Calculated properties

| crystal | space group | case | theory | remark | result | experimental value |
|---|---|---|---|---|---|---|
| Ag2Cu2Al | No. 160 | +3.6% uniaxial strain along [0001] | EAM (force field) | - | atomic volume 15.4 Å³ per atom | - |
| HfWO5 | No. 5 | +3.6% biaxial strain in the (100) plane, other dimensions held | r²SCAN | - | energy relative to the unstrained structure 28.90 meV/atom; average in-plane normal stress (+ tensile, − compressive) 10.24 GPa | - |
| PbNbAsO6 | No. 149 | - | r²SCAN | - | bulk modulus K 115 GPa | - |
| HfTe2 (hafnium(IV) telluride) | No. 164 | +1.2% uniaxial strain along [0001] | rev-vdW-DF2 | without LO-TO splitting | maximum zone-center phonon frequency (no LO-TO splitting) 172 cm⁻¹ | - |
| Hf2ZrS3Se3 | P3m1 | +0.75% biaxial strain in the (0001) plane | rev-vdW-DF2 | - | atomic volume 23.8 Å³ per atom | - |
| full-Heusler LiRhGa2 | - | - | GGA-PBEsol | - | stiffness matrix element C44 86.55 GPa; Hill-averaged Poisson ratio 0.346 | - |
| Ba2ZrTiO6 | Amm2 | - | rigid-ion Morse (force field) | doubtful | atomic volume 13.9 Å³ per atom | - |
| ordered ZnS0.5Se0.5 | No. 8 | - | GGA-PBE | - | average Zn-site bond length (4 nearest neighbors) 2.422 Å | - |
| MnP-type platinum monosilicide | - | -3% biaxial strain in the (001) plane | GGA-PBEsol | - | atomic volume 14.5 Å³ per atom | unstrained PtSi (Pnma): volume = 14.79 Å³/atom (diffraction) |
| W2Mo | No. 164 | +3% biaxial strain in the (0001) plane, other dimensions held | GGA-PBEsol | - | wavenumber of the lowest-lying optical phonon at the Brillouin zone centre (negative if imaginary) 143.9 cm⁻¹ | - |
| Li4AgCl5 | No. 71 | - | PW91 | - | electron effective mass m* 0.56 m_e | - |
| FeCoNi | No. 156 | +0.5% biaxial strain in the (0001) plane | GGA-PBE | - | a-axis length 2.511 Å; c-axis lattice parameter 6.174 Å; crystal density 8.542 g/cm^3; average nearest-neighbor distance 2.506 Å; minimum first-shell distance around Ni 2.503 Å; longest center-to-vertex distance in the Ni coordination polyhedron 2.514 Å | - |